Computed values

ZrMo3Ge2 in I4mm; PBEsol (remark: without LO-TO splitting); highest optical phonon frequency at Γ: 277 cm-1
ordered Ga0.4In0.4Al0.2N in R-3m; MACE-MPA-0 (machine-learned potential); elastic stiffness c44: 84.18 GPa; ν (Hill average): 0.303; longitudinal wave velocity of the polycrystalline aggregate: 6.612 km s⁻¹; S-wave velocity of the polycrystalline material: 3.515 km s⁻¹; Θ_D (elastic): 529.6 K
GaAlN2 in P-4m2, at 2.5 GPa; WC; calculated min. direct gap: 2.748 eV
zirconium molybdenum nickel silicide (ZrMoNiSi3) in Amm2, on the lattice of ZrHfNiSi3; HSEsol; density of states N(E) averaged over approximately E_F ± 0.2 eV: 0.335 states/eV per atom
Pt6Zn2N in Fm-3m, on the lattice of Ni6Zn2N; HSE06; density of states N(E) averaged over approximately E_F ± 0.2 eV: 0.384 states/eV per atom
magnesium indium phosphide (MgIn2P2) in R-3m; PET-OMat-S (machine-learned potential); volume per atom: 23.4 A^3/atom
V-Ni compound VNi2 in I4/mmm; PBEsol (remark: doubtful: it relaxed to a cell whose proportions differ from the given one's by over 8%); volume per atom: 11.2 A^3/atom [measured: VNi2 (Immm): volume = 11.57 Å³/atom (diffraction)]
Ni-Al-Pb compound NiAl4Pb in P4/mmm; PET-OMat-S (machine-learned potential); softest optical mode frequency at q = 0 (negative if unstable): 63.97 cm-1
Mg2SeCl2 in P-3m1; r2SCAN+D3(BJ) (remark: without LO-TO splitting); highest optical phonon frequency at Γ: 370 cm-1
TiSi2C3 in P3m1, +1% biaxial strain in the (10-10) plane; r²SCAN; softest optical mode frequency at q = 0 (negative if unstable): 140.8 cm-1; mean κ_lat (T = 300 K): 127.3 W/mK; lattice thermal conductivity perpendicular to the c axis at 300 K: 160.1 W/mK; c-axis phonon thermal conductivity κ_ph at T = 300 K: 61.68 W/mK; Tr(κ_L)/3 at 300 K with zero isotopic mass variance: 144.0 W/mK
calcium metatantalate in P4/mmm; HSE06; volume per atom: 13.4 A^3/atom [measured: CaTa2O6 (Pnma): volume = 12.41 Å³/atom (diffraction)]
HgZn3S3Te in R3m, +1.6% uniaxial strain along [1-100]; PBEsol; volume per atom: 22.6 A^3/atom